Ag2CoSnS4 (space group I-42m), -1.6% biaxial strain in the (100) plane by SevenNet-l3i5 (machine-learned potential) -> average volume per atom 22.8 A^3/atom
wurtzite AlSb (space group P6_3mc), (0001) biaxial strain, ε = -0.75% by DFT-LDA -> average volume per atom 28.1 A^3/atom [experimental value: unstrained AlSb (F-43m): volume 28.86 Å³/atom (diffraction)]
CdSSeZn (space group P3m1), (0001) biaxial strain, ε = -2.4% by DFT (PBEsol) -> average volume per atom 22.8 A^3/atom
BaCuGe2Ru (space group I-4m2) by DFT-LDA -> average volume per atom 20.0 A^3/atom
AgIn3As2S2 (space group P-4m2) by rSCAN -> average volume per atom 26.4 A^3/atom
ordered Ge0.125Si0.875 (space group Cmm2) by MACE-MPA-0 (machine-learned potential) -> average volume per atom 21.8 A^3/atom
CuPtY2 (space group Fm-3m) by PET-OMAD-S (machine-learned potential) -> average volume per atom 20.2 A^3/atom
BrCl5Rb2Ti (space group I4mm) by MS1 -> average volume per atom 30.3 A^3/atom
CrF6Rb (space group R-3) by DFT-LDA -> average volume per atom 13.0 A^3/atom
F6NiSn (space group R-3) by r²SCAN+rVV10 -> average volume per atom 12.3 A^3/atom [experimental value: volume 13.18 Å³/atom (diffraction)]
AgBa2Cu3O4 (space group C2/m) by r²SCAN+rVV10 -> average volume per atom 16.7 A^3/atom
Cd2Hg2S3Se (space group Pmm2) by r2SCAN meta-GGA -> average volume per atom 26.5 A^3/atom